Computed values

Al4Au3Mg2Sr2Zn in Cm
functional: r2SCAN
volume per atom: 21.6 Å3/atom

C10H4Cl5NO2S in P-1, -1% uniaxial deformation along [001]
functional: HSE06+D3(BJ)
volume per atom: 15.3 Å3/atom
experiment: unstrained C10H4Cl5NO2S (P-1): volume = 15.86 Å³/atom (294 K, diffraction)

B2CrV in Pm
functional: r2SCAN
volume per atom: 8.6 Å3/atom

O6TeW in Cmmm, biaxially strained by -0.8% in the (100) plane
functional: PET-MAD-S 1.6 (machine-learned potential)
volume per atom: 14.5 Å3/atom

CuPSiTi in P4/nmm
functional: GAM
volume per atom: 12.3 Å3/atom

CsLaO6Ti2 in P4/mmm
functional: SevenNet-0 (machine-learned potential)
volume per atom: 12.8 Å3/atom

Al2As5In2Sc in R3m
functional: r2SCAN
volume per atom: 26.1 Å3/atom

GeMg4O5 in I4/mmm
functional: MACE-MPA-0 (machine-learned potential)
volume per atom: 10.8 Å3/atom

AuO2Pt in P2/m, -1% uniaxial deformation along [001]
functional: PBEsol
volume per atom: 14.0 Å3/atom

B2 ScZn in Pm-3m
functional: r2SCAN
volume per atom: 18.5 Å3/atom
experiment: volume = 18.80 Å³/atom (diffraction)

MgHg3Se4 in Pc, +2% uniaxial strain along [001]
functional: BEEF-vdW
volume per atom: 30.8 Å3/atom

Ca2CoZnO6 in C2/m
functional: r2SCAN
volume per atom: 10.8 Å3/atom